Simulation summary

| Crystal | Symmetry | Case | Theory | Remark | Result | experiment |
|---|---|---|---|---|---|---|
| CaSnTeO6 | P312 | +2% uniaxial deformation along [1-100] | RS-DDH | - | computed minimum vertical band gap 5.818 eV | - |
| Mo2W2S7Te | P3m1 | - | GFN1-xTB (tight binding) | doubtful: it relaxed to a cell whose proportions differ from the given one's by over 8% | effective mass of electrons 0.99 mₑ | - |
| TiAu4 | C2/m | - | r²SCAN | - | electronic density of states near the Fermi level (within about 0.2 eV) 0.461 states/eV per atom; energy relative to the I4/m phase 48.98 meV per atom | - |
| MgZn2Cl6 | C2/m | -2.25% biaxial strain in the (001) plane, other dimensions held | vdW-DF-cx | doubtful | direction-averaged hole mass m_h (harmonic mean) 1.080 mₑ | - |
| CaCu2Ga | R-3m | - | HSE | - | min. optical phonon freq. at Γ (imag. as negative) 80.62 cm⁻¹ | - |
| BeZn5S4Te2 | P3m1 | - | PET-MAD-S 1.6 (machine-learned potential) | - | cell volume per atom 21.5 Å³ per atom | - |
| TaAu2 | P6/mmm | - | GGA-PBEsol | without LO-TO splitting | highest optical phonon frequency at Γ 182 cm⁻¹ | - |
| ordered Mg2SeI1.5Br0.5 | Cm | - | HISS | - | computed minimum vertical band gap 3.882 eV; direction-averaged hole mass m_h (harmonic mean) 0.565 mₑ | - |
| Ge5Si10C | P3m1 | - | GFN1-xTB (tight binding) | - | cell volume per atom 21.4 Å³ per atom | - |
| CaB6 | Pm-3m | - | DFT-LDA | - | computed band gap E_g 0.00 eV | band gap = 1.15 eV (cubic hexaboride, single crystal, ARPES combined with RIXS and x-ray absorption) |
| Nb2TaMo6 | C2/m | - | SevenNet-l3i5 (machine-learned potential) | - | bulk modulus K 240 GPa | - |
| In2Ga2AsSb3 | R-3m | - | r2SCAN-L | - | computed band gap E_g 0.00 eV | - |
| ordered PbS0.25Te0.75 | R-3m | ordered R3m structure with 12% unlike-atom pairs | GGA-PBEsol | - | E_form -0.40 eV atom⁻¹ | - |
| Ga2In5As2Sb5 | R3m | - | MACE-MPA-0 (machine-learned potential) | - | cell volume per atom 32.5 Å³ per atom | - |
| CoCu3 | I4/mmm | - | r²SCAN | - | cell volume per atom 11.5 Å³ per atom | - |
| MgNi4Ga3 | R-3m | - | GGA-PBEsol | - | electronic density of states near the Fermi level (within about 0.2 eV) 0.444 states/eV per atom | - |